First-principles data

- orthorhombic thallium lead iodide (Cmcm, no. 63), point defect Se_I (site 1 of 2), 8.33% Se doping: DFT-PBEsol (remark: doubtful) b 14.92 Å
- orthorhombic lithium zinc antimonide (Cmc2_1, no. 36), point defect In_Zn, substituted fraction x = 1/8: DFT-PBEsol (remark: doubtful) b 7.554 Å
- monoclinic TeSe2 (C2, no. 5): DFT-PBE b 4.270 Å, unit-cell edge length c 5.381 Å, D_calc 5.358 g/cm3, average distance from each atom to its closest neighbor 2.523 Å, average distance d_avg from Te to the 2 nearest atoms 2.636 Å, average distance d_avg from Se to the 2 nearest atoms 2.551 Å
- orthorhombic lithium hydrosulfide (Pmc2_1, no. 26): DFT-r2SCAN b 3.918 Å, unit-cell edge length c 7.834 Å [lab value: a = 6.149, b = 3.938, c = 7.834 Å (diffraction, on the paper's own axes)]